Computed values

| Compound | Space group | System | Method | Remark | Electron affinity (EA) [eV] | observed |
|---|---|---|---|---|---|---|
| 2H-VS2 | - | atomically thin sheet, 1 layer | vdW-DF | - | 5.81 | - |
| zinc-blende InP | #216 | (110) surface, 22.8 Å film | HSE06@PBE | - | 3.97 | electron affinity = 4.4 eV ((110) face, derived from the photoelectric threshold) |
| WSSe | P-3m1 | sheet, 1 layer | r2SCAN+D3(BJ) | doubtful | 4.12 | - |
| 2H-SnS2 | P-3m1 | sheet, 3 layers | HSE06@PBE | - | 4.95 | SnS2 (P-3m1): electron affinity = 4.16 eV (single crystal, 300 K, slight surface contamination, possible band bending, XPS and IPES) |
| GeSiO4 | #113 | (100) surface, 6.5 Å film | DFT (r2SCAN) | - | 5.42 | - |
| Al2GeSiO7 | #8 | (010) surface, 11.8 Å film | r2SCAN+D3(BJ)-ATM | - | 3.69 | - |
| GaAl3P3As | R3m | (11-20) surface, 9.7 Å film | hybrid DFT (HSE06) | - | 4.40 | - |
| GeP | C2/m | sheet, 2 layers | DFT (PBEsol) | - | 4.27 | - |
| NbNO | #109 | (110) surface, 7.0 Å film | DFT (PBE) | - | 4.48 | - |
| LiAlS2 | #156 | (11-20) surface, 9.4 Å film | PBEsol+D3 | - | 3.65 | - |
| orthorhombic MgSiN2 | #33 | (100) surface, 13.2 Å film | PBE+D3 | - | 2.61 | - |
| PbCdTe2 | R-3m | (11-20) surface, 8.8 Å film | WC | - | 4.20 | - |
| 3R-MoTe2 | #160 | atomically thin sheet, 1 layer | DFT (LDA) | - | 3.94 | MoTe2 (P63/mmc): electron affinity = 4.14 eV (film, 5.6 nm, UPS valence edge combined with the Tauc gap) |
| Sn3GeS8 | #10 | atomically thin sheet, 2 layers | rev-vdW-DF2 | - | 5.63 | - |
| NbMoS4 | #8 | atomically thin sheet, 1 layer | DFT (PBE) | - | 5.91 | - |
| GaTe | - | atomically thin sheet | HSE03 | - | 3.42 | - |
| Cd3ZnSe4 | #8 | (010) surface, 10.5 Å film | rSCAN | - | 4.15 | - |
| LaAlH6 | #166 | (11-20) surface, 9.7 Å film | DFT (PBE) | - | 3.13 | - |
| In2CS | #160 | (11-20) surface, 7.6 Å film | DFT (PBEsol) | - | 4.38 | - |
| Hg2Zn3S5 | #160 | (11-20) surface, 7.8 Å film | DFT (r2SCAN) | - | 4.29 | - |
| BN | #42 | atomically thin sheet, 4 layers | rev-vdW-DF2 | - | 2.21 | BN (cubic, F-43m): electron affinity = -0.3 eV |
| Ga2AlAs3 | P3m1 | (11-20) surface, 8.1 Å film | DFT (PBEsol) | - | 4.08 | - |
| LiI | #225 | (110) surface, 8.5 Å film | DFT (r2SCAN) | - | 1.80 | LiI (Fm-3m): electron affinity = 1.4 eV |
| Ga2InPAs2 | #119 | (100) surface, 8.1 Å film | HSE06@PBE | - | 3.74 | - |
| KO3Br | #160 | (11-20) surface, 8.9 Å film | PBE+D4 | - | 2.69 | - |
| thortveitite (Sc2Si2O7) | #12 | (110) surface, 15.2 Å film | PBEsol0 | - | 1.90 | - |
| SrFe2As2 | #139 | (101) surface, 3.7 Å film | DFT (PBEsol) | doubtful | 4.27 | - |
| wurtzite GaN | - | (10-10) surface, 8.3 Å film | PBE+D4 | - | 3.98 | electron affinity = 4.06 eV ((10-10) face, scanning tunnelling spectroscopy in vacuum) |
| NbVO5 | Cm | (010) surface, 5.6 Å film | DFT (PBEsol) | - | 4.81 | - |
| Li3GaAl2O6 | #12 | (100) surface, 4.3 Å film | revPBE | - | 2.04 | - |
| ilmenite LiNbO3 | - | (0001) surface, 14.2 Å film | optB88-vdW | - | 3.13 | LiNbO3 (R3c): electron affinity = 1.5 eV |
| Hg5SSe4 | #160 | (11-20) surface, 6.5 Å film | DFT (LDA) | - | 4.84 | - |